Simulation summary

crystal  space group  case  functional  remark  result  experiment
L12 TiPt3  -  (111) surface, thickness t = 9.0 Å  DFT (PBEsol)  -  surface energy γ 2.02 J m-2  -
Nb3Cd  Pm-3n  -  MACE-MPA-0 (machine-learned potential)  -  v_L (polycrystal) 4.624 km s⁻¹; transverse acoustic velocity v_T in polycrystalline form 2.410 km s⁻¹; θ_D from the mean sound velocity 303.4 K  -
Janus PtSSe  P3m1  sheet, 4 layers  DFT (PBEsol)  doubtful  electronic density of states near the Fermi level (within about 0.2 eV) 0.161 states/eV per atom  -
SnSiO4  I41/amd  -  HSE06@PBE  -  theoretical widest gap in the density of states around E_F 3.722 eV; theoretical energy gap between occupied and unoccupied states 3.722 eV  -
Cd2AsPSe6  R3  isolated sheet, 1-layer  MACE-MPA-0+D3(BJ) (machine-learned potential)  -  cleaving energy 0.34 J m-2  -
Li4NH (lithium nitride hydride)  I41/a  (001) surface, thickness t = 12.3 Å  DFT (PBEsol)  -  conduction band minimum below the vacuum level 1.40 eV  -
AsSbSeTe2  R3m  -  HSE06@PBE  doubtful: the step to a band edge, which was taken from another method's bands, may not hold here  theoretical E_g^dir 0.279 eV  -
CdZn4Se5  Cm  iodine substituting for selenium (ISe) (site 5 of 5), 1 out of 15  HSE06 hybrid DFT  -  theoretical widest gap in the density of states around E_F 1.801 eV; theoretical energy gap between occupied and unoccupied states 0.000 eV  Cd0.2Zn0.8Se (alloy, zincblende, F-43m): band gap 2.37 eV (film, 300 K, spectroscopic ellipsometry)
SnGe  P3m1  (11-20) surface, 8.6 Å film, hydrogen-capped  DFT (PBEsol)  -  nucleus-to-nucleus film thickness excluding hydrogen atoms 6.888 Å; minimum interatomic distance excluding H atoms 2.464 Å  -
GeSiO4  C2  (001) surface, 12.7 Å film  HSE06@PBE  -  conduction band minimum below the vacuum level 4.84 eV  -
PbSiC2  P-4m2  -  DFT (PBEsol)  -  length of lattice vector a 3.362 Å; lattice constant c 4.858 Å; ρ_calc 7.843 g cm⁻³; mean nearest-neighbour distance 2.009 Å; avg. distance from C to its 4 NNs 2.085 Å  -
tetragonal perovskite BTO  -  neutral oxygen vacancy (VO) (next to 1 Ti), supercell size: 30 atoms  HSEsol  doubtful  cell spin magnetic moment 2 μB  -
cubic SrF2  Fm-3m  (111) surface, 10.1 Å film  PET-MAD-S 1.6+D3(BJ) (machine-learned potential)  -  surface energy γ 0.55 J m-2  surface energy 0.42 J/m² (single crystal, (111) face, cleavage)
Mn2AlB2 MAB phase  Cmmm  (100) surface, 7.2 Å film  DFT (PBE)  -  work function 4.48 eV  -
Au3In2Bi  C2/m  (010) surface, thickness t = 8.1 Å  DFT (PBE)  -  theoretical electronic band gap 0.00 eV  -
MnCo3  P4/mmm  -  DFT (PBEsol)  -  length of lattice vector a 3.979 Å; lattice constant c 2.793 Å; ρ_calc 8.699 g cm⁻³; mean nearest-neighbour distance 2.431 Å; avg. distance from Co to its 8 NNs 2.431 Å  -